Computed values

PBE run on hexagonal SrAuBi (space group P63/mmc) finished: a-axis lattice constant = 4.898 angstrom, c lattice constant = 8.888 angstrom, density = 8.878 g/cc, mean nearest-neighbour (NN) spacing = 3.084 angstrom, minimum atomic pair distance r_min = 2.828 angstrom [experiment: a = 4.795, c = 8.677 Å (diffraction)]
PBE run on monoclinic Rb2NiTe2 (space group C2/m), P dopant on a Te site, 1/14 substitution finished: a-axis lattice constant = 9.027 angstrom, b-axis lattice constant = 10.87 angstrom, c lattice constant = 3.901 angstrom, mean dopant–neighbour distance over the 2 closest atoms = 2.220 angstrom, relative change in volume per atom = -1.037 %
PBEsol run on rhombohedral TaTiSi2 (space group R-3m) finished: a-axis lattice constant = 3.568 angstrom, c lattice constant = 17.70 angstrom
PBE+D3(BJ) run on monoclinic Zr3TaSe8 (space group P2/m) finished: a-axis lattice constant = 6.043 angstrom, b-axis lattice constant = 3.644 angstrom, c lattice constant = 12.65 angstrom, density = 6.476 g/cc, mean nearest-neighbour (NN) spacing = 2.641 angstrom, lattice parameter β (conventional cell) = 90.02 deg
PBEsol run on cubic ordered Sc0.75Al0.25N (space group Pm-3m) finished: a-axis lattice constant = 4.389 angstrom
PBEsol run on trigonal CaZnO2 (space group P3m1) finished: a-axis lattice constant = 3.225 angstrom, c lattice constant = 15.33 angstrom
PBEsol run on cubic Fe7Co (space group Im-3m), Ru dopant on a Co site, 1/4 substitution finished: a-axis lattice constant = 5.610 angstrom, mean dopant–neighbour distance over the 8 closest atoms = 2.465 angstrom, relative change in volume per atom = 0.943 %
PBEsol run on Ge3Sn3N8 (space group C2) finished: a-axis lattice constant = 9.973 angstrom, b-axis lattice constant = 7.183 angstrom, c lattice constant = 6.971 angstrom
PBEsol run on trigonal Ga3AsSb2 (space group P3m1) finished: a-axis lattice constant = 4.223 angstrom, c lattice constant = 10.33 angstrom
PBEsol run on tetragonal Sc3Pb (space group I4/mmm) finished: a-axis lattice constant = 4.317 angstrom, c lattice constant = 9.771 angstrom, density = 6.239 g/cc, mean nearest-neighbour (NN) spacing = 3.053 angstrom, minimum atomic pair distance r_min = 3.053 angstrom
PBEsol run on rhombohedral SnSi5C6 (space group R3) finished: a-axis lattice constant = 5.466 angstrom, c lattice constant = 15.53 angstrom
PBEsol run on cubic Ca2OsH6 (space group Fm-3m) finished: a-axis lattice constant = 7.147 angstrom, density = 5.029 g/cc, mean nearest-neighbour (NN) spacing = 1.896 angstrom, minimum atomic pair distance r_min = 1.715 angstrom